Computed values

Q: What does SevenNet-0 (machine-learned potential) give for ZrTaF6 [Fm-3m]?
A: The volume is 19.0 Å³ per atom.

Task: estimate the Stillinger-Weber (force field) result for Cd2Zn6SeS5Te2 [Cmm2] (-1% biaxial strain in the (001) plane).
Answer: volume 23.4 Å³ per atom

Task: estimate the PBE result for K2WCl6 [Fm-3m] (+1% biaxial strain in the (001) plane).
Answer: volume 28.0 Å³ per atom

Task: estimate the MACE-MPA-0 (machine-learned potential) result for NiCoB2 [Pmn2_1].
Answer: volume 7.9 Å³ per atom

Q: What does PW91 give for In2AlN3 [Cmc2_1] (-2.4% biaxial strain in the (100) plane)?
A: The volume is 13.6 Å³ per atom.

Task: estimate the PBE result for In3GaN4 [P3m1] (+2% biaxial strain in the (0001) plane).
Answer: volume 15.4 Å³ per atom

Task: estimate the SevenNet-l3i5 (machine-learned potential) result for chalcopyrite copper aluminium disulphide.
Answer: volume 18.7 Å³ per atom
When it is measured, the volume is 18.57 Å³/atom (diffraction).

Task: estimate the optB88-vdW result for InGa3SeS3 [P3m1] (-3% uniaxial strain along [0001]).
Answer: volume 24.1 Å³ per atom

Q: What does GFN1-xTB (tight binding) give for GeSi5 [C2/m] (-2% uniaxial strain along [010])?
A: The volume is 22.1 Å³ per atom.

Task: estimate the PBEsol result for KNbS3 [R3m].
Answer: volume 22.9 Å³ per atom

Task: estimate the PET-OMat-S (machine-learned potential) result for Ti2Ga [P6_3/mmc] (at 7.5 GPa).
Answer: volume 15.3 Å³ per atom
In the lab, Ti2Ga (P63/mmc) at ambient pressure shows a volume of 16.15 Å³/atom (diffraction).

Task: estimate the PBEsol result for MgCdCo4O6 [Cm] (remark: not the ground state).
Answer: volume 11.9 Å³ per atom

Q: What does PET-MAD-S 1.6+D3(BJ) (machine-learned potential) give for ScSbI6 [R3]?
A: The volume is 39.4 Å³ per atom.

Task: estimate the PBE+D3(BJ) result for BiGaSe2Te [R3m].
Answer: volume 26.6 Å³ per atom

Task: estimate the PBEsol result for KLaSn2O6 [P4/mmm] (at 7.5 GPa).
Answer: volume 12.8 Å³ per atom

Q: What does PET-OMAD-S (machine-learned potential) give for RuVO4 [Cmmm] (-1.5% biaxial strain in the (001) plane)?
A: The volume is 9.7 Å³ per atom.